At the GGA-PBEsol level, GeSiC2 (#115) (under biaxial strain of +2% in the (100) plane, other dimensions fixed) shows an elastic strain energy of 13.74 meV/atom and an average in-plane stress (tensile positive) of 9.804 GPa.
At the r²SCAN level, SrAlSi (#187) shows an ab-plane ρ × λ of 17.14 10⁻¹⁶ Ω m² and a ρλ product along [001] of 28.54 10⁻¹⁶ Ω m².
According to MACE-MPA-0 (machine-learned potential), RuMoCSi (P3m1) has a minimum optical phonon frequency ω_min at the Γ point (imaginary modes negative) of 98.59 cm^-1.
According to GGA-PBEsol, GaAlP2 (#115) has a bulk elastic modulus of 86 GPa.
In experiments on SnO2 (P42/mnm), the shear modulus is 98 GPa (polycrystal, ultrasonic), the Young's modulus is 230 GPa (typical, dense ceramic), the C11 is 262 GPa (single crystal, ultrasonic pulse superposition), the C12 is 177.2 GPa (single crystal), the C13 is 155.5 GPa (single crystal) and the C33 is 449.6 GPa (cassiterite (rutile structure), 298 K). At the PET-OMAD-S (machine-learned potential) level, rutile SnO2 (#136) (initially in the rutile phase) shows a Voigt–Reuss–Hill shear modulus of 61.44 GPa, a Hill-averaged Young's modulus of 165.7 GPa, a C11 of 194.0 GPa, a C12 of 178.6 GPa, a C13 of 136.5 GPa and a C33 of 387.4 GPa.
When InP (F-43m) is measured, the electron mass is 0.08 m_e (zincblende, 298 K). At the GGA-PBE level, cubic InP (#216) shows an electron effective mass of 0.05 m0.
According to optB88-vdW, InPd2Sb (#187) (fixed InCu2Sb cell) has a density of electronic states g(E) within roughly 0.2 eV on either side of the Fermi level of 0.456 states/eV per atom and a mean Fermi velocity ⟨vF⟩ of 8.304 10⁵ m/s.
In experiments on unstrained Ca (Fm-3m), the resistivity is 3.36 μΩ cm (electrical conductivity). At the GGA-PBEsol level, fcc Ca (Fm-3m) (+2% biaxial strain in the (111) plane) shows a phonon-limited in-plane resistivity ρab at 300 K of 8.366 uOhm cm and an average distance an electron travels between collisions at 300 K of 18.67 nm.